{"formula": "orthorhombic SnGe2O6", "sg": "Ima2, No. 46", "xc": "HISS", "remark": "without LO-TO splitting", "highest optical phonon frequency at Γ [cm^-1]": 1022}
{"formula": "Y2ZnIn", "sg": "P4/mmm", "xc": "HSE", "Debye temperature from elastic constants [K]": 290.4}
{"formula": "BaIn2O4", "sg": "P6322", "xc": "HSE", "atomic volume [Å³/atom]": 19.4, "experimental value": "BaIn2O4 (P21/c): volume = 14.68 Å³/atom (diffraction)"}
{"formula": "rhombohedral NiPtBr6", "sg": "R-3, No. 148", "xc": "vdW-DF-cx", "remark": "not the ground state", "maximum spin magnetic moment on a single atom [μB]": 1.212}
{"formula": "cubic NbSi", "sg": "P2_13, No. 198", "xc": "DFT-LDA", "remark": "doubtful: it includes the strain energy of another functional's geometry", "formation enthalpy [eV atom⁻¹]": -0.51}
{"formula": "rhombohedral RbIBrCl", "sg": "R3m, No. 160", "xc": "SG4", "highest Gamma-point phonon wavenumber of the calculated cell [cm^-1]": 240.9, "excess enthalpy over a mechanical mixture of R-3m RbIBr2 and R-3m RbICl2 [meV/atom]": 3.272}
{"formula": "tetragonal BaCu2As2", "sg": "P4/mmm, No. 123", "xc": "PET-MAD-S 1.6 (machine-learned potential)", "remark": "without LO-TO splitting", "highest optical phonon frequency at Γ [cm^-1]": 222}
{"formula": "Li2RhO2F", "sg": "P-3m1", "xc": "SOGGA11", "remark": "doubtful", "mh* (harmonic average over directions) [mₑ]": 5.528}
{"formula": "α-cristobalite SiO2", "sg": "P41212", "case": "+2% biaxial strain in the (100) plane", "xc": "HSE06+BSE", "binding energy E_bind of the lowest momentum-direct exciton [eV]": 1.366, "n at 589 nm including e–h interaction": 1.529, "experimental value": "unstrained SiO2 (low-cristobalite, P41212): refractive index = 1.487 (at 589 nm, 298 K, synthetic, mean index, white light, immersion); unstrained SiO2 (α-quartz, P3121): exciton binding energy = 0.6 eV (single crystal, approximate, absorption edge minus first exciton peak)"}
{"formula": "trigonal V5Mo", "sg": "P-3m1, No. 164", "xc": "PET-OMAD-S (machine-learned potential)", "lowest zone-center optical phonon frequency (negative if imaginary) [cm^-1]": 153.3}
{"formula": "tetragonal Sc2FeCuCo4C2", "sg": "I4/mmm, No. 139", "case": "at 2 GPa", "xc": "HSE", "calculated electronic band gap [eV]": 0.00}
{"formula": "BaAgN2", "sg": "P4/mmm", "case": "on the lattice of BaAgO2", "xc": "HSE12s+SOC", "density of states within about 0.2 eV of the Fermi energy [states/eV per atom]": 0.649, "⟨vF⟩ [10⁵ m/s]": 2.834}
{"formula": "MgGa2Se4", "sg": "P-42m", "xc": "DFT-LDA", "calculated minimum direct energy gap [eV]": 1.237, "experimental value": "MgGa2Se4 (defect chalcopyrite-like, tetragonal, I-4): band gap = 2.96 eV (powder, 300 K, UV-Vis-NIR diffuse reflectance)"}
{"formula": "cubic LiTiRhGe", "sg": "F-43m, No. 216", "case": "fixed LiHfRhGe cell", "xc": "DD-RSH-CAM", "calculated minimum direct energy gap [eV]": 1.961}
{"formula": "Ti2PdAg", "sg": "Fm-3m", "case": "on the lattice of Sc2PdAg", "xc": "DFT-LDA", "net magnetic moment μ [μB per atom]": 0.04}
{"formula": "GaAl3N3As", "sg": "P3m1", "xc": "BEEF-vdW", "density of states within about 0.2 eV of the Fermi energy [states/eV per atom]": 0.140}
{"formula": "CoZn2", "sg": "P-3m1", "xc": "PET-OMat-S (machine-learned potential)", "Hill shear modulus [GPa]": 30.33, "E_Hill [GPa]": 83.05, "c11 [GPa]": 161.7, "c12 [GPa]": 83.83, "c13 [GPa]": 68.21, "c33 [GPa]": 188.3}
{"formula": "rhombohedral magnesium germanium nitride", "sg": "R3m, No. 160", "case": "ε_biax = +1% in the (10-10) plane", "xc": "PET-OMat-S (machine-learned potential)", "strain-induced change in total energy [meV/atom]": 1.937, "average in-plane stress (σxx + σyy)/2 (tensile > 0) [GPa]": 2.501}
{"formula": "cubic Sm2Rh6BC", "sg": "Fm-3m, No. 225", "xc": "PBEsol+U", "remark": "doubtful: the cells may be in different spin or electronic states, so their differences needn't come from the stated change", "density of states within about 0.4 eV of the Fermi energy [states/eV per atom]": 1.342, "spin polarisation in the vicinity of the Fermi level [%]": 63.81, "maximum spin magnetic moment on a single atom [μB]": 5.346, "excess enthalpy over a mechanical mixture of Pm-3m SmRh3C and Pm-3m SmRh3B [meV/atom]": 16.80}
{"formula": "cubic LiVOsSn", "sg": "F-43m, No. 216", "xc": "DFT-LDA", "formation enthalpy [eV atom⁻¹]": -0.19}
{"formula": "trigonal ZnCdSe2", "sg": "P3m1, No. 156", "case": "superlattice, 3/3 stacking", "xc": "GGA-PBEsol", "directionally averaged lattice thermal conductivity κL at 300 K [W m⁻¹ K⁻¹]": 4.296, "κL (⊥ c, 300 K) [W m⁻¹ K⁻¹]": 4.694, "c-axis κ_lat at 300 K [W m⁻¹ K⁻¹]": 3.499, "orientation-averaged phonon thermal conductivity at 300 K for isotopically pure material [W m⁻¹ K⁻¹]": 4.400}
{"formula": "tetragonal MgMoCu2", "sg": "P4/mmm, No. 123", "xc": "HSE", "calculated electronic band gap [eV]": 0.00}
{"formula": "SnGeSTe", "sg": "R3m", "xc": "mTASK", "electron effective mass m* [mₑ]": 0.13}
{"formula": "hexagonal AlP2", "sg": "P6/mmm, No. 191", "xc": "HSE", "atomic volume [Å³/atom]": 15.4}
{"formula": "orthorhombic zinc metastannate", "sg": "Amm2, No. 38", "xc": "evGW0@r2SCAN", "calculated minimum direct energy gap [eV]": 2.768, "experimental value": "ZnSnO3 (R-3): band gap = 3.7 eV (powder, optical absorption)"}
{"formula": "hexagonal Mn3Ge", "sg": "P63/mmc", "case": "+2.4% biaxial strain in the (0001) plane", "xc": "GGA-PBEsol", "density of states within about 0.2 eV of the Fermi energy [states/eV per atom]": 1.242, "spin polarisation in the vicinity of the Fermi level [%]": 43.49, "maximum spin magnetic moment on a single atom [μB]": 1.513, "strain-induced change in total energy [meV/atom]": 16.47, "average in-plane stress (σxx + σyy)/2 (tensile > 0) [GPa]": 9.306, "experimental value": "unstrained Mn3Ge (D0_19, P63/mmc): ordered moment = 2.4 μB (for Mn, 77 K, composition Mn3.4Ge)"}
{"formula": "tetragonal Cs2Ba2BiSb", "sg": "P-4m2, No. 115", "xc": "PET-MAD-S 1.6 (machine-learned potential)", "c44 [GPa]": 5.43, "Poisson's ratio from the Hill-averaged bulk and shear moduli": 0.304, "longitudinal wave velocity of the polycrystalline aggregate [km/s]": 2.412, "S-wave velocity of the polycrystalline material [km/s]": 1.280, "Debye temperature from elastic constants [K]": 112.9}
{"formula": "rhombohedral MgCd3Se4", "sg": "R3m, No. 160", "xc": "HSE", "calculated electronic band gap [eV]": 1.82}
{"formula": "monoclinic ZnCd3STe3", "sg": "Cm, No. 8", "xc": "HSEsol+SOC", "atomic volume [Å³/atom]": 29.8}
{"formula": "orthorhombic LAO", "sg": "Imma, No. 74", "xc": "HISS", "atomic volume [Å³/atom]": 10.7, "experimental value": "LaAlO3 (Pm-3m): volume = 11.11 Å³/atom (diffraction)"}
{"formula": "orthorhombic Ca2Zn4Si3Ge", "sg": "Amm2, No. 38", "xc": "r²SCAN", "density of states within about 0.4 eV of the Fermi energy [states/eV per atom]": 0.203, "highest Gamma-point phonon wavenumber of the calculated cell [cm^-1]": 441.2}
{"formula": "monoclinic InAl2P2Bi", "sg": "Cm, No. 8", "xc": "r²SCAN", "Hill shear modulus [GPa]": 36.51, "E_Hill [GPa]": 92.43, "Poisson's ratio from the Hill-averaged bulk and shear moduli": 0.266, "longitudinal wave velocity of the polycrystalline aggregate [km/s]": 4.893, "S-wave velocity of the polycrystalline material [km/s]": 2.763}